Computed values

r²SCAN predicts that trigonal Cl6 Cs2 Pu1 (P-3m1, #164) has a volume per atom of 33.1 Å³ per atom. When Cl6 Cs2 Pu1 (P-3m1) is measured, the volume is 32.26 Å³/atom (diffraction).

r²SCAN predicts that rhombohedral Cd7 S5 Se1 Te1 (R3m, #160) has a volume per atom of 21.8 Å³ per atom.

GGA-PBEsol gives tetragonal Cu1 Ga1 Ir1 Zn1 (I-4m2, #119) a volume per atom of 13.2 Å³ per atom.

r²SCAN predicts that rhombohedral Ba1 Ir1 La2 (R-3m, #166) (+1% biaxial strain in the (0001) plane) has a volume per atom of 42.0 Å³ per atom.

PET-OMat-S+D3(BJ) (machine-learned potential) predicts that C4H5N3O5 (P-1) (at 3 GPa) has a volume per atom of 8.4 Å³ per atom. Measurements on C4H5N3O5 (P-1) at ambient pressure find a volume of 9.84 Å³/atom (170 K, diffraction).

AM05 gives tetragonal Cl2 Rb1 (I4/mmm, #139) (+1.5% biaxial strain in the (110) plane) a volume per atom of 36.6 Å³ per atom.

GGA-PBEsol predicts that monoclinic Al7 Ba2 Cd1 Ir2 (P2/m, #10) has a volume per atom of 21.4 Å³ per atom.

r²SCAN predicts that orthorhombic Hf1 Mo1 O5 (Amm2, #38) (at 2 GPa) has a volume per atom of 13.8 Å³ per atom.

HISS predicts that hexagonal N1 Ni3 (P6322, #182) has a volume per atom of 9.5 Å³ per atom.

r²SCAN gives CuCo2Ni (I-4m2) a volume per atom of 10.9 Å³ per atom.

r2SCAN+D3(BJ) predicts that C7H16F3NO3S (P-1) (remark: doubtful: the cell isn't fully relaxed) has a volume per atom of 9.4 Å³ per atom. Experimentally, it has a volume of 10.01 Å³/atom (173 K, diffraction).

PET-OMAD-S+D3(BJ) (machine-learned potential) predicts that monoclinic Ba2 Ca1 O6 W1 (C2/m, #12) has a volume per atom of 14.3 Å³ per atom. Experiment gives Ba2 Ca1 O6 W1 (I4/m) a volume of 14.81 Å³/atom (diffraction).

r2SCAN+rVV10 predicts that 6R-TaSe2 (R3m, #160) has a volume per atom of 22.0 Å³ per atom. In the lab, TaSe2 (P63/mmc) shows a volume of 21.58 Å³/atom (diffraction).

LDA gives cubic Mg2 Si1 (Fm-3m, #225) a volume per atom of 20.4 Å³ per atom. As measured, Mg2 Si1 (Fm-3m) has a volume of 21.34 Å³/atom (diffraction).

SevenNet-0 (machine-learned potential) predicts that monoclinic Co1 Ni4 Sn1 (C2/m, #12) has a volume per atom of 12.2 Å³ per atom.

MACE-MPA-0 (machine-learned potential) gives HfZr3Zn8 (P3m1) a volume per atom of 16.7 Å³ per atom.

PET-MAD-S 1.6 (machine-learned potential) gives orthorhombic La1 Pt1 Sn2 (Cmcm, #63) a volume per atom of 24.4 Å³ per atom.

SevenNet-0 (machine-learned potential) predicts that hexagonal Al5 Co2 (P63/mmc, #194) (+1.6% biaxial strain in the (11-20) plane) has a volume per atom of 14.0 Å³ per atom. In the lab, unstrained Al5 Co2 (P63/mmc) shows a volume of 13.67 Å³/atom (diffraction).

HSE gives SrPb2N2 (P-3m1) a volume per atom of 21.0 Å³ per atom.

r²SCAN gives Mg2LaRh (Cmcm) (remark: doubtful: it relaxed to a cell whose proportions differ from the given one's by over 8%) a volume per atom of 23.1 Å³ per atom.

SOGGA predicts that orthorhombic Ga1 Ge1 Sc1 (Cmcm, #63) has a volume per atom of 17.5 Å³ per atom.

HSE12 gives cubic Co1 Ru7 (Fm-3m, #225) a volume per atom of 12.8 Å³ per atom.

MACE-MPA-0 (machine-learned potential) predicts that rhombohedral Ba1 Ga2 O6 Sc1 (R-3, #148) has a volume per atom of 15.8 Å³ per atom.

r2SCAN+rVV10 predicts that monoclinic C8H18As2O4 (C2/m, #12) has a volume per atom of 10.3 Å³ per atom.